Sn2SSe (Pmm2, orthorhombic), (001) in-plane biaxial strain of +2%
functional: DFT (LDA)
theoretical band gap: 0.00 eV

TiNbSi4 (Amm2, orthorhombic), +3% [001] uniaxial strain
functional: r2SCAN+rVV10
theoretical band gap: 0.00 eV

NaBiTi2O6 (R3, rhombohedral)
functional: DFT-HSE06
theoretical band gap: 4.05 eV
measured: Na0.5Bi0.5TiO3 (alloy, R3c): optical gap 3.03 eV (ceramic, UV-visible)

ZrRuCo2Si4 (Pm, monoclinic), under an applied pressure of 8 GPa
functional: DFT-r2SCAN
theoretical band gap: 0.00 eV

SnSi5C6 (P3m1, trigonal)
functional: DFT-PBE
theoretical band gap: 0.69 eV

TiPtS4 (P2/m, monoclinic), in the ZrPtS4 lattice
functional: rev-vdW-DF2
theoretical band gap: 0.28 eV

MgZn2O3 (P3m1, trigonal), P3m1 atomic arrangement with 33% mixed pairs
functional: HSE06@PBE
theoretical band gap: 3.09 eV
measured: MgZn2O3 (alloy, P63mc): band gap 3.99 eV (film, optical transmission)

ScSi2NbO8 (I-4m2, tetragonal)
functional: DFT-r2SCAN
theoretical band gap: 3.27 eV

Mg2Zn2S3Se (Amm2, orthorhombic), (100) in-plane biaxial strain of +2%
functional: HSE06@PBE
theoretical band gap: 2.84 eV

Cd6S5Se (P3m1, trigonal)
functional: DFT-PBEsol
theoretical band gap: 0.73 eV

InGa2P3 (P3m1, trigonal), (0001) in-plane biaxial strain of +1.5%
functional: GLLB-SC
theoretical band gap: 1.76 eV

GeSi3O8 (C2/m, monoclinic)
functional: GW (G0W0 from PBEsol)
theoretical band gap: 6.83 eV

SnC7 (P-43m, cubic), in the GeC7 lattice
functional: HSE06@PBE
theoretical band gap: 2.27 eV

Ga4As3P (Pmm2)
functional: RPBE
theoretical band gap: 0.31 eV
measured: Ga4As3P (alloy, F-43m): band gap 1.72 eV (film, photoluminescence)

MgLaScO4 (I4mm, tetragonal)
functional: mBJ
theoretical band gap: 3.89 eV

Ni3Pb2 (R-3m, rhombohedral)
functional: MS2
theoretical band gap: 0.00 eV

tetragonal BaTiO3 (P4mm)
functional: GW (G0W0 from PBE)
theoretical band gap: 3.36 eV
measured: band gap 3.3 eV (n-type)

PbBi (C2/m, monoclinic)
functional: DFT-r2SCAN
theoretical band gap: 0.00 eV

Al5InSb6 (P31m, trigonal), (0001) in-plane biaxial strain of -1%
functional: DFT-PBE
theoretical band gap: 0.91 eV

Y2GeO5 (C2/c, monoclinic), (001) in-plane biaxial strain of -1.6%
functional: DFT-PBE
theoretical band gap: 4.13 eV

HfSiO4 (Cmmm, orthorhombic)
functional: GW (G0W0 from PBE)
theoretical band gap: 3.77 eV
measured: HfSiO4 (amorphous): band gap 6.0 eV

ScAlN2 (P-6m2), +3% shear strain between [1-100] and [0001]
functional: DFT (LDA)
theoretical band gap: 1.57 eV

Ba2CaWO6 (I4/m, tetragonal)
functional: SCAN
theoretical band gap: 3.26 eV
measured: band gap 3.6 eV (powder, diffuse reflectance)

HfZr6TiN8 (P2/m, monoclinic), +1.5% [010] uniaxial strain
functional: DFT-PBEsol
theoretical band gap: 0.00 eV

Te (Pm-3m, cubic), R-3m starting geometry
functional: DFT-HSE06
theoretical band gap: 0.00 eV
measured: Te (P3121): band gap 0.33 eV (0 K)

CuAu-ordered GaAlAs2 (P-4m2, tetragonal)
functional: B3PW91
theoretical band gap: 2.16 eV

CsTiCl3 (P63/mmc, hexagonal)
functional: RPBE
theoretical band gap: 0.00 eV

Ba4BiSb (I4mm, tetragonal), (001) in-plane biaxial strain of -1%
functional: DFT-PBEsol
theoretical band gap: 0.00 eV

Zn3TeO6 (R3, rhombohedral), (0001) in-plane biaxial strain of -3.6%
functional: HSE06@PBE
theoretical band gap: 3.19 eV

BaZrO2Se (P4/mmm, tetragonal), under an applied pressure of 10 GPa
functional: DFT-PBEsol
theoretical band gap: 1.46 eV

LuTaO4 (P2/c, monoclinic)
functional: WC
theoretical band gap: 4.32 eV

Fe2AlO4 (Imma, orthorhombic), in the V2AlO4 lattice
functional: DFT-PBEsol
theoretical band gap: 0.00 eV